We ran PBEsol on Cs16Ag7Nd8SnBr48 (space group Fm-3m) and found that its volume per atom is 36.3 Å³ per atom.
We ran r2SCAN on Ba6O2Sb3 (space group C2/m) and found that its volume per atom is 37.3 Å³ per atom.
When Y2ScNi (space group Pnma) is calculated with r2SCAN, the volume per atom is 24.4 Å³ per atom.
When Al4Mo2Sc (space group I4/mmm) is calculated with r2SCAN, the volume per atom is 16.5 Å³ per atom.
We ran r²SCAN+rVV10 on ordered CuAlTe0.5S1.5 (space group C2) and found that its volume per atom is 20.1 Å³ per atom.
We ran r2SCAN on LiZr3N4 (space group I4/mmm) and found that its volume per atom is 11.6 Å³ per atom.
When Li12Fe4SbO3(HPO4)3(PO4)4(OH) (space group P1) is calculated with r²SCAN+U, the volume per atom is 9.8 Å³ per atom.
When GaRu4Zr3 (space group P4/mmm) is calculated with r2SCAN, the volume per atom is 16.4 Å³ per atom.
When Bi2PdSr (space group P4/nmm) is calculated with r²SCAN+rVV10, the volume per atom is 28.2 Å³ per atom.
When AgCdAlTe3 (space group Cm) is calculated with HSE06+D3, the volume per atom is 30.6 Å³ per atom.
When N3ScTi2 (space group C2/m) is calculated with r2SCAN, the volume per atom is 10.0 Å³ per atom.
We ran r2SCAN on BeAl2O4 (space group Pnma) and found that its volume per atom is 8.1 Å³ per atom. When it is measured, the volume is 8.12 Å³/atom (298 K, diffraction).